We ran r2SCAN meta-GGA on Ru<sub>3</sub>Rh<sub>5</sub> (Pmm2) and found that its shear modulus is 133 GPa and its Young's modulus is 348 GPa.
When In2WO6 (P321) is calculated with r2SCAN meta-GGA, the magnetic moment is 0.0 μB per atom.
We ran r2SCAN meta-GGA on monoclinic zirconia (P2<sub>1</sub>/c) and found that its depth of the self-trapped hole's level is 1.26 eV, its hole self-trapping energy is 0.38 eV and its depth of the level of a hole self-trapped on O is 1.26 eV.
We ran r2SCAN meta-GGA on MgTiN<sub>2</sub> (R-3m) and found that its energy of the cheapest swap of two unlike atoms is 0.51 eV.
We ran r2SCAN meta-GGA on the (10-10) surface of Na8Si7O18 (R-3m) and found that its surface energy is 2.1 J/m².
When Ni4SiP (Pnma) (elements: P and Si) is calculated with r2SCAN meta-GGA, the energy of the cheapest swap of P and Si is 0.07 eV.
We ran r2SCAN meta-GGA on ZrMoP (P-62m) and found that its formation energy is -1.1 eV per atom.
When CaSmGa (P6<sub>3</sub>/mmc) is calculated with r2SCAN meta-GGA, the density is 5.39 g/cm³, the energy above competing phases is -23 meV/atom and the states at Fermi level is 0.14 per eV per atom.
We ran r2SCAN meta-GGA on ordered Mn<sub>5</sub>Sn<sub>1.5</sub>Ge<sub>1.5</sub> (P-62m) and found that its density is 7.27 g/cm³, its energy above competing phases is 100 meV/atom, its cohesive energy is 3.39 eV/atom and its states at Fermi level is 0.58 per eV per atom.
When SrTe<sub>2</sub> (I4/mcm) is calculated with r²SCAN+rVV10, the shear modulus is 23 GPa and the Young's modulus is 56 GPa.
We ran r2SCAN meta-GGA on La<sub>36</sub>W<sub>5</sub>MoO<sub>72</sub> (P-1) and found that its calculated band gap is 2.8 eV.
We ran r2SCAN meta-GGA on the (211) A15 Ti<sub>3</sub>Pt surface and found that its surface energy is 2.2 J/m².
We ran r2SCAN meta-GGA on the (10-12) Co<sub>3</sub>Si<sub>2</sub> surface (P-3m1) (no spin) and found that its work function is 4.9 eV.
We ran the study of a defect (r²SCAN, against HSE06's band edges, with one trapped carrier's self-interaction removed) on In on Zn's site in Zn3TeS2 (Cc) and found that its defect's formation energy in mid-gap, under the growth that favours it is 0.54 eV.
We ran r2SCAN meta-GGA on NiPdSi<sub>2</sub> (P2<sub>1</sub>/m) and found that its magnetic moment is 0.0 μB per atom.
We ran r2SCAN meta-GGA on the (120) NaLi<sub>2</sub>AsO<sub>4</sub> surface (Pmn2<sub>1</sub>) and found that its surface energy is 0.5 J/m².
When Mg<sub>3</sub>WO<sub>6</sub> (P2<sub>1</sub>/c) is calculated with r2SCAN meta-GGA, the volume is 10 Å³ per atom.
We ran r²SCAN+rVV10 on the (12-32) rhombohedral perovskite lanthanum aluminate surface and found that its surface energy is 1.9 J/m².
We ran r2SCAN meta-GGA on Ba<sub>2</sub>CdAs<sub>2</sub> (Ibam) and found that its volume is 33 Å³ per atom. When Ba2CdAs2 (Cmc21) is measured, the volume is 32.18 Å³/atom (150 K, diffraction).
When LuNi5 (P6/mmm) is calculated with r2SCAN meta-GGA, the formation energy is -0.3 eV per atom.
When the (211) surface of Nb3Mo (Fm-3m) is calculated with r2SCAN meta-GGA, the work function is 3.8 eV.
When MgCd4S5 (I-4m2) is calculated with r²SCAN+rVV10, the density is 4.30 g/cm³, the energy above competing phases is 14 meV/atom and the cohesive energy is 3.21 eV/atom.
When the (130) Hf<sub>4</sub>GaC<sub>2</sub> surface (Cmcm) is calculated with the study of adsorption in HSE06 (starting from r²SCAN's structures), the adsorption energy of H by HSE06 is -1.44 eV, the adsorption energy of Cl by HSE06 is -2.81 eV and the adsorption energy of H less that of Cl by HSE06 is 1.37 eV.
We ran r2SCAN meta-GGA on AlIrO4 (Cmmm) and found that its largest atomic moment is 0.67 μB, its magnetisation is 0.00 T, its size of the spin polarisation at Fermi level is 0.00 % and its lead of parallel spins over the best other order is -84 meV per magnetic atom.